Computed values

* Ga4NP3 (P-4m2), neutral interstitial P, 32-atom cell, from the pure elements: DFT-LDA (remark: doubtful: it includes the strain energy of another functional's geometry) E_form 1.42 eV
* tiemannite (HgSe), (110) surface, 6.5 Å film: rSCAN electron affinity (EA) 4.62 eV
* GeSiTi (F222), substitutional Zn impurity at the Ge site, 1 in 12: DFT-LDA (remark: doubtful: it includes the strain energy of another functional's geometry) substitution energy 0.73 eV
* Na2MgC2O6 (R-3), Hg substituting for Na, 1 in 8: r2SCAN meta-GGA cell parameter a 4.963 Å, c lattice constant 16.42 Å, average distance from the dopant site to its 6 nearest neighbors 2.666 Å, relative change in volume per atom 3.195 %
* Co4GeSi3 (Pm): GGA-PBEsol mean density of states in a window of roughly ±0.4 eV centred on E_F 0.567 states/eV per atom, spin polarisation near the Fermi level -8.13 %, largest atomic spin magnetic moment 0.211 μB
* AlSb, (110) surface, 6.5 Å film: PET-MAD-S 1.6 (machine-learned potential) specific surface energy 0.68 J m⁻²
* clinoenstatite-type GeMgO3, (001) surface, 10.3 Å film: HSE06@PBE calculated band-gap energy 3.77 eV; vs experimental value: bulk GeMgO3 (Pbca): optical gap 5.68 eV (polycrystal, 295 K, diffuse reflectance)
* delafossite AgAlO2 (R-3m), (11-20) surface, 7.2 Å film: GGA-PBEsol electron affinity (EA) 3.69 eV